Calculations on Ge$_{6}$SiO$_{8}$ (space group F$\bar{4}$3m) with SCAN (remark: doubtful: it includes the strain energy of another functional's geometry) yield a formation energy of -1.6 eV/atom.

With r²SCAN, we obtain for RuPt$_{2}$Au (space group P4/mmm) a volume of 15 Å³/atom.

Calculations on InAu2Bi (space group Pmmn) with GGA-PBEsol yield a formation energy of -0.1 eV/atom.

With GGA-PBEsol, we obtain for BaCu$_{3}$O$_{4}$ (space group Cmmm) (+4.5% [001] uniaxial strain) (remark: doubtful) a volume of 15 Å³/atom. Measurements on unstrained BaCu3O4 (Cmmm) find a volume of 14.97 Å³/atom (diffraction).

With GGA-PBEsol, we obtain for HfIr$_{2}$Pt (space group Cmmm) a density of states within about 0.4 eV of the Fermi level of 0.508 states/eV per atom and a highest zone-centre vibration of the computed cell of 196.1 cm⁻¹.

Calculations on ordered CdS$_{0.25}$Se$_{0.5}$Te$_{0.25}$ (space group R3m) with r²SCAN yield a density of 5.409 g/cm³, a mean distance to the nearest neighbour of 2.637 Å, a lattice constant a of 4.365 Å, a lattice constant c of 42.82 Å and a mean distance from the Cd site to its 4 nearest neighbours of 2.677 Å.

With GGA-PBEsol, we obtain for Al2CO (space group P-4m2) a mean electron effective mass of 0.25 m_e.

Calculations on CaWO$_{4}$ (calcium tungstate) (space group P2/c) (+0.8% isotropic strain within the (100) plane) with GGA-PBEsol yield a static dielectric constant of 14. Experiment gives unstrained CaWO4 (I41/a) a static permittivity of 10 (ceramic, microwave frequency).

Calculations on HfZrSnTe6 (space group P3m1) with optB88-vdW yield a density of states within about 0.2 eV of the Fermi level of 0.292 states/eV per atom, a shear modulus (Hill average) of 13.48 GPa, a Young's modulus (Hill average) of 34.56 GPa, an elastic constant C11 of 70.71 GPa, an elastic constant C12 of 22.96 GPa and an elastic constant C13 of 12.21 GPa.

Calculations on hexagonal close-packed argon (at a pressure of 4 GPa) with PET-OMat-S+D3(BJ) (machine-learned potential) yield a lowest optical phonon at the zone centre (negative if imaginary) of 62.63 cm⁻¹.

Calculations on C$_{3}$BrN (space group P2$_{1}$/m) (at a pressure of 2 GPa) with HSE06+D3 yield a calculated band gap of 4.5 eV.

With GGA-PBEsol, we obtain for Y6ZnHg3In2 (space group I4mm) a formation energy of -0.5 eV/atom.